Computed values

ZnV2O6 (zinc metavanadate) [C2, no. 5]
functional: GGA-PBEsol
remark: doubtful
hole eff. mass (directional harmonic avg.): 2.894 m0

ordered Mg0.2Zn0.8S [R3m, no. 160]
functional: GGA-PBE
hole eff. mass (directional harmonic avg.): 0.446 m0

Y2Al2BN5 [R3m], on the lattice of Sc2Al2BN5
functional: GGA-PBE
hole eff. mass (directional harmonic avg.): 3.772 m0

KLaTi2O6 [Amm2], +2.4% shear strain between [001] and [100]
functional: PBE+U
remark: doubtful
hole eff. mass (directional harmonic avg.): 1.264 m0

Al2O6PbTi [P4/mmm, no. 123], 5 GPa
functional: GGA-PBE
remark: doubtful
hole eff. mass (directional harmonic avg.): 0.407 m0

InAl5P3As3 [Cm]
functional: GGA-PBE
hole eff. mass (directional harmonic avg.): 0.260 m0

WS2 (tungsten disulfide) [P63/mmc, no. 194], +1.2% biaxial strain parallel to (0001)
functional: MS2
hole eff. mass (directional harmonic avg.): 0.578 m0
measured: WS2 (single layer, P63/mmc): hole mass 0.4 m_e (monolayer, film, 110 K, ARPES)

GeN8Si3Sn2 [Pm, no. 6], +1.2% uniaxial strain parallel to [001]
functional: r²SCAN
remark: doubtful
hole eff. mass (directional harmonic avg.): 2.842 m0

Cd6Mg2S3Se5 [Cm, no. 8], -1% biaxial strain parallel to (001)
functional: r²SCAN
hole eff. mass (directional harmonic avg.): 0.423 m0
elastic strain energy: 1.320 meV atom⁻¹
mean in-plane stress σ∥ (positive = tensile): -0.698 GPa

LaNaO12Pb2Ti4 [P-42m, no. 111]
functional: vdW-DF-C09
remark: doubtful
hole eff. mass (directional harmonic avg.): 1.195 m0

tetragonal PbTiO3 [P4mm], at 16 GPa
functional: LDA
hole eff. mass (directional harmonic avg.): 0.381 m0

YAlO3 [Imma], -2.25% uniaxial strain along [100]
functional: r²SCAN
remark: doubtful
hole eff. mass (directional harmonic avg.): 1.767 m0

Rb2Se3 [Cmc21]
functional: vdW-DF-C09
hole eff. mass (directional harmonic avg.): 1.264 m0

Cu2S (copper(I) sulfide) [Pn-3m, no. 224]
functional: r²SCAN
hole eff. mass (directional harmonic avg.): 0.566 m0
Hill-averaged shear modulus GH: 1.78 GPa
VRH Young's modulus: 5.29 GPa
elastic modulus C11: 74.58 GPa
elastic modulus C12: 70.96 GPa
measured: Cu2S (α, orthorhombic): hole mass 1.8 m_e

RbAu (rubidium auride) [Pm-3m, no. 221]
functional: GGA-PBE
hole eff. mass (directional harmonic avg.): 0.210 m0

Ba2Br3Cl3Cs2 [Pmm2, no. 25]
functional: r²SCAN
remark: doubtful
hole eff. mass (directional harmonic avg.): 2.459 m0

Cu2InGaO4 [P-3m1]
functional: GGA-PBE
remark: doubtful
hole eff. mass (directional harmonic avg.): 3.074 m0

CdP2Sr2 [Ibam, no. 72], constrained to the Sr2ZnP2 lattice
functional: GGA-PBE
hole eff. mass (directional harmonic avg.): 0.358 m0

MoS2Se2W [Pm, no. 6], -4.5% biaxial strain parallel to (001)
functional: GLLB-SC
hole eff. mass (directional harmonic avg.): 1.104 m0

Ge2O8SiSn [Imm2, no. 44], 8 GPa
functional: vdW-DF-C09
hole eff. mass (directional harmonic avg.): 1.329 m0

1T-HfS2 [P-3m1], +2% uniaxial strain along [1-100], other dimensions held
functional: LDA
hole eff. mass (directional harmonic avg.): 0.654 m0

BeBrCl [Pbam, no. 55]
functional: PBE+D3(BJ)
hole eff. mass (directional harmonic avg.): 2.071 m0

InAl2Sb2As [P3m1]
functional: GGA-PBEsol
remark: doubtful: the gap is so narrow that the bands may be inverted
hole eff. mass (directional harmonic avg.): 0.085 m0

Hg3S5SeZn3 [P3m1, no. 156]
functional: GGA-PBEsol
remark: doubtful: the gap is so narrow that the bands may be inverted
hole eff. mass (directional harmonic avg.): 0.123 m0

Al2LaLuO6 [P4/mmm, no. 123], 2.5 GPa
functional: r²SCAN
remark: doubtful
hole eff. mass (directional harmonic avg.): 0.866 m0

GaP (gallium phosphide) [R-3m, no. 166]
functional: GGA-PBE
hole eff. mass (directional harmonic avg.): 0.205 m0
measured: GaP (cubic, F-43m): hole mass 0.6 m_e

Ba2O9PbTi3 [P-3m1, no. 164]
functional: r²SCAN+rVV10
hole eff. mass (directional harmonic avg.): 0.818 m0

Hf2O6SnSr [P4/mmm, no. 123]
functional: GGA-PBEsol
remark: doubtful
hole eff. mass (directional harmonic avg.): 1.491 m0

La4O9Y2 [C2/m, no. 12], 10 GPa
functional: r²SCAN
hole eff. mass (directional harmonic avg.): 1.561 m0

Cd2HgS4Zn [P3m1, no. 156], -0.8% biaxial strain parallel to (0001)
functional: PBE+D3(BJ)
hole eff. mass (directional harmonic avg.): 0.267 m0
elastic strain energy: 0.864 meV atom⁻¹
mean in-plane stress σ∥ (positive = tensile): -0.725 GPa

ordered Ge0.25Si0.75O2 [Pmmm, no. 47], -0.5% uniaxial strain parallel to [001]
functional: GGA-PBEsol
hole eff. mass (directional harmonic avg.): 1.237 m0
elastic strain energy: 0.418 meV atom⁻¹
uniaxial stress (tension positive): -2.708 GPa

ordered Ge0.5Si0.5O2 [C2221, no. 20], [001] axis strained by +2%, remaining dimensions unchanged
functional: GGA-PBEsol
hole eff. mass (directional harmonic avg.): 2.587 m0
elastic strain energy: 0.504 meV atom⁻¹
uniaxial stress (tension positive): 0.843 GPa